compound	symmetry	system	measured	functional	calculated band gap [eV]
Rb2KYF6	Fm-3m	-	-	HSE06	8.24
LiReO4	Cmcm	-	-	HSE06	5.37
RbMnN	P4/nmm	-	-	r2SCAN+rVV10	0.00
TlPaF6	P6_3/mmc	-	-	HSE06	4.84
Mo4Te5Se3	P3m1	-	-	HSE06	0.35
Sr2Ir3Zn	P63/mmc	-	-	r²SCAN	0.00
CsCu2AsO4	I41/amd	no spin	-	r²SCAN	1.63
Ti2O3(SO4)	F222	-	-	HSE06	5.18
RbTaBr6	F-43m	-	-	HSEsol	2.83
PdClF	P21	-	-	HSE06	2.39
MnCN2	Pnma	-	MnCN2 (R-3m): band gap 3.4 eV (powder, 295 K, N K-edge X-ray emission and absorption)	HSE06	4.00
LiGeBO4	I-4	-	-	r²SCAN	5.51
Rb4AuTlSn3	Cc	-	-	PBE	0.41
Lu2ZnP2S	R3m	-	-	HSE06	0.69
skippenite (Bi2TeSe2)	R-3m	-	Bi2TeSe2 (alloy, R-3m): band gap 0.25 eV (ARPES at 10-80 K)	HSE06+D3	1.04
CaHfF6	Fm-3m	-	-	r2SCAN0	10.82